V2O5 (C2/m) by r2SCAN+U+rVV10 → volume per atom 12.5 Å³/atom; vs lab value: V2O5 (Pmmn): volume = 12.80 Å³/atom (292 K, diffraction)
Hf3Pt4Sb4 (I-42m) by DFT-r2SCAN → volume per atom 22.9 Å³/atom
La4YTi4N10 (Cm) by DFT-r2SCAN → volume per atom 14.4 Å³/atom
LaSbTe3 (Cmcm) by r2SCAN+rVV10 → volume per atom 33.3 Å³/atom